DFT results

Task: estimate the r2SCAN result for Y3Ru2Ni (space group P4/mmm) (+2% (110) biaxial strain).
Answer: near-Fermi-level density of states (DOS, window half-width ≈ 0.2 eV) 0.434 states/eV per atom, strain energy 7.913 meV atom⁻¹ and avg. in-plane stress (+ = tension) 3.114 GPa

Task: estimate the r2SCAN result for ZrTi2Ni3Si3 (space group P3m1).
Answer: volume 14.9 Å³/atom

Task: estimate the PBEsol result for α-lithium oxide (remark: without LO-TO splitting).
Answer: highest optical phonon frequency at Γ 535 cm^-1
In the lab, it shows a highest zone-centre phonon of 520 cm⁻¹ (antifluorite, powder, Raman spectroscopy).

Q: What does vdW-DF2 give for HfSnS3Te (space group P3m1)?
A: The near-Fermi-level density of states (DOS, window half-width ≈ 0.2 eV) is 0.413 states/eV per atom.